Simulation summary

Ti3O4 (Cmc21, no. 36) | r2SCAN+U | net moment: 0.0 μB/atom
(100) PdHfGe surface (F-43m, no. 216) | r2SCAN | surface energy: 1.9 J/m2
antiperovskite InTi3N | r2SCAN+rVV10 | energy of formation: -1.0 eV/atom
HfMgSb2F12 (P3, no. 143) | rev-vdW-DF2 | calculated least direct gap: 4.77 eV
(01-15) Hf2B2N surface (R-3m, no. 166) | PBEsol | work function: 3.6 eV
In4SeS3 (Pmn21, no. 31) | r2SCAN+rVV10 | calculated band gap: 1.1 eV
(110) SnAuMn surface (F-43m, no. 216) | r2SCAN | surface energy: 1.1 J/m2
Ni2ThSi2 (I4/mmm, no. 139) | r2SCAN | volume: 16 Å³/atom; vs experimental value: volume = 15.87 Å³/atom (diffraction)